CoSi<sub>2</sub>Sm in Cmcm by r2SCAN => ρ 6.62 g/cm^3, energy relative to competing phases 15 meV per atom, electronic DOS g(E<sub>F</sub>) 0.46 per eV per atom
PtSe<sub>4</sub>W in P312 by r2SCAN+rVV10 => ρ 9.04 g/cm^3, energy relative to competing phases 10 meV per atom, E<sub>coh</sub> 4.74 eV atom⁻¹, electronic DOS g(E<sub>F</sub>) 0.04 per eV per atom
elpasolite Cs<sub>2</sub>EuF<sub>6</sub>K by the Hubbard-I limit (on PBEsol, with multiplets scaled to measurement) => energy to transfer an electron from the filled bands into the 4f shell 4.85 eV, lanthanide valence in the Hubbard-I approximation 3
perovskite GeMgO<sub>3</sub> in Pnma by r2SCAN => clamped-ion permittivity ε<sub>∞</sub> computed with the r2SCAN functional 3.71
Ti3MnC4 in Pm-3m by r2SCAN => modulus of rigidity 181 GPa, tensile modulus 436 GPa
AgAsInO<sub>5</sub> in C2/c by r2SCAN+rVV10 => computed band-gap energy 0.58 eV
ScHf2O6 in P-62m by r2SCAN => net magnetization 0.11 μB per atom
CrGe<sub>3</sub> in Pmma by r2SCAN => average volume per atom 16.7 Å³/atom
N<sub>2</sub>O<sub>7</sub>W in Cm by r2SCAN+rVV10 => formation enthalpy -0.91 eV atom⁻¹
Li3Co2As2Cl in I4/mmm, no spin by r2SCAN => K<sub>0</sub> 53 GPa
Bi<sub>2</sub>Sn<sub>3</sub> in C2/c by r2SCAN+rVV10 => net magnetization 0.00 μB per atom
Cr<sub>2</sub>MgS<sub>4</sub> in C2/m by r2SCAN+rVV10 => ρ 3.40 g/cm^3, E<sub>coh</sub> 4.32 eV atom⁻¹
α-Cr<sub>2</sub>O<sub>4</sub>Sr by r2SCAN => net magnetization 0.00 μB per atom
Y5GeSe5 in C2/m by r2SCAN+rVV10 => average volume per atom 26.0 Å³/atom
AcTe<sub>2</sub>Tl in Fm-3m by r2SCAN+rVV10 => average volume per atom 33.2 Å³/atom
SnS(P2S6) in P1 by r2SCAN+rVV10 => formation enthalpy -0.33 eV atom⁻¹
Ge<sub>2</sub>Sb in R-3m by r2SCAN => modulus of rigidity 20 GPa, tensile modulus 47 GPa
AlSb<sub>4</sub>Y<sub>3</sub> in Pmn2<sub>1</sub> by r2SCAN+rVV10 => average volume per atom 29.6 Å³/atom
V2O3 in P-1 by r2SCAN+U => modulus of rigidity 78 GPa, tensile modulus 207 GPa; vs expt.: V2O3 (α-Al2O3 type (trigonal), R-3c): shear modulus 81.2 GPa (single crystal, 298 K, Hill average, ultrasonic pulse)
B<sub>2</sub>MgO<sub>6</sub>Si in R-3 by r2SCAN => K<sub>0</sub> 179 GPa
CaFN in C2/m by r2SCAN => ρ 2.85 g/cm^3, energy relative to competing phases 93 meV per atom, E<sub>coh</sub> 4.94 eV atom⁻¹
Hf<sub>3</sub>N<sub>6</sub>W in R3 by r2SCAN => average volume per atom 12.2 Å³/atom
LiPd2H4 in Fd-3m by r2SCAN => H Bader charge -0.27 e
Nb4ZnSi7 in C2 by r2SCAN => formation enthalpy -0.46 eV atom⁻¹